First-principles data

[SCAN] LuPdBi (space group F-43m), on the lattice of LuNiBi: calculated direct gap Eg,dir = 0.151 eV
[DFT (PBE)] Ti3PtSi4 (space group Pm): electronic DOS in a window of about ±0.2 eV centered on the Fermi energy = 0.633 states/eV per atom
[DFT (PBEsol)] WP2 (space group P63/mmc): average volume per atom = 16 Å3/atom; vs expt.: WP2 (Cmc21): volume 14.64 Å³/atom (diffraction)
[DFT (PBEsol)] Y2Sc2GaN5 (space group Cm): E_form = -1.5 eV per atom
[DFT (PBE)] Hf3Zr2N5 (space group C2/m): unit cell dimension a = 10.19 Å, lattice constant b = 4.560 Å, lattice parameter c = 7.203 Å, density = 11.04 g/cm³, avg. NN distance rNN = 2.256 Å, lattice angle β of the conventional cell = 134.9 degrees
[DFT (PBEsol)] Pt2PdNiSi4 (space group Pm), +3.6% [100]/[010] shear strain: avg. NN distance rNN = 2.363 Å, shortest Pt–X distance (X in the first shell) = 2.348 Å, longest Pt bond length in the first coordination shell = 2.870 Å
[DFT (PBEsol)] HfZr2TaMo2 (space group Imm2), +3% biaxial strain parallel to (001): average volume per atom = 19 Å3/atom
[SevenNet-0 (machine-learned potential)] ordered NiGe0.125Si0.875 (space group Pm), +1.5% biaxial strain parallel to (100): average volume per atom = 12 Å3/atom
[DFT (PBE)] Sr2TiSnO6 (space group P4/m): density = 5.586 g/cm³, avg. NN distance rNN = 2.126 Å, unit cell dimension a = 5.652 Å, lattice parameter c = 4.074 Å, mean distance between the titanium site and the 6 closest atoms = 1.991 Å
[DFT (PBEsol)] Ta2NbSbO10 (space group Pmm2): direction-averaged hole mass mh (harmonic mean) = 1.859 m_0
[DFT (r2SCAN)] PbSnCdTe3 (space group I4mm): calculated energy band gap = 0.0 eV
[PET-OMAD-S (machine-learned potential)] CsS2 (space group I4/mmm): frequency of the lowest Γ-point optical mode (negative values denote imaginary frequencies) = 97.34 cm^-1
[DFT (PBE)] NaGe2N3 (space group Cmc21), -1.5% uniaxial strain along [010] (remark: without LO-TO splitting): ω_max(Γ) = 868 cm^-1
[DFT (r2SCAN)] Ti3V2N5 (space group Immm), -1% uniaxial strain along [100]: electronic DOS in a window of about ±0.2 eV centered on the Fermi energy = 0.627 states/eV per atom, E_strained − E_unstrained = 1.371 meV/atom, σ_uniaxial (tensile > 0) = -4.494 GPa
[DFT (PBE)] SnCdSTe (space group R3m), in the PbCdSTe lattice (remark: without LO-TO splitting): ω_max(Γ) = 159 cm^-1
[PBE+U] Gd5Ni2Al2 (space group Pbam): average volume per atom = 24 Å3/atom
[LAK] α-Sr3P2O8 (space group R-3m), +2% uniaxial strain along [11-20]: direction-averaged hole mass mh (harmonic mean) = 2.197 m_0, E_strained − E_unstrained = 1.865 meV/atom, σ_uniaxial (tensile > 0) = 2.276 GPa
[DFT-LDA] ordered In0.5Al0.5N (space group P-6m2): average volume per atom = 12 Å3/atom
[rigid-ion Morse (force field)] ordered Zr0.25Ti0.75O2 (space group P-4m2), uniaxial [110] strain of +1.5%: average volume per atom = 12 Å3/atom
[DFT (PBEsol)] Hf2NbTi2C5 (space group Imm2), -1% biaxial strain in the (001) plane: average volume per atom = 11 Å3/atom
[DFT (PBE)] Sn6Ge5Si (space group Cm): unit cell dimension a = 22.72 Å, lattice constant b = 4.378 Å, lattice parameter c = 7.594 Å, density = 5.144 g/cm³, avg. NN distance rNN = 2.598 Å, lattice angle β of the conventional cell = 109.4 degrees
[rev-vdW-DF2] α-Hg2MoO4, uniaxial [001] strain of +0.8%: average volume per atom = 17 Å3/atom
[DFT (PBEsol)] CdZnSiTe4 (space group Aem2): average volume per atom = 31 Å3/atom
[MACE-MPA-0 (machine-learned potential)] Ni2Cu3 (space group C2/m), uniaxial [100] strain of -1%: E_strained − E_unstrained = 0.822 meV/atom, σ_uniaxial (tensile > 0) = -2.303 GPa
[DFT (PBEsol)] Ag5CuSn2 (space group Pm), +0.8% biaxial strain parallel to (001): electronic DOS in a window of about ±0.2 eV centered on the Fermi energy = 0.276 states/eV per atom, E_strained − E_unstrained = 0.753 meV/atom, average in-plane stress (tensile positive) = 0.795 GPa
[SevenNet-l3i5 (machine-learned potential)] Ti3GaO6 (space group R3): E_form = -2.6 eV per atom
[DFT (PBE)] Ca3TiCAs2 (space group P-6m2) (remark: not the ground state): electronic DOS in a window of about ±0.2 eV centered on the Fermi energy = 0.565 states/eV per atom, spin polarization near the Fermi level = 11.20 %, maximum site-projected spin moment = 0.571 μ_B
[DFT (PBEsol)] Nb2ZrMoO8 (space group Pmm2), uniaxial [010] strain of +1.5%: average volume per atom = 10 Å3/atom
[RPBE] Tl3AsSe2S (space group Cm), +2.25% biaxial strain parallel to (001): calculated direct gap Eg,dir = 1.425 eV
[r2SCAN+D3(BJ)] HfBr4 (space group P-43m) (remark: doubtful): average volume per atom = 37 Å3/atom
[DFT (PBE)] Mg3Cd3S5Se (space group P3m1), +4.5% shear strain between [1-100] and [11-20]: avg. NN distance rNN = 2.513 Å, shortest Mg–X distance (X in the first shell) = 2.461 Å, longest Mg bond length in the first coordination shell = 2.598 Å
[hybrid DFT (HSE06)] BiSbSeTe2, sheet, +2% biaxial strain in its plane (remark: doubtful): electron affinity = 4.6 eV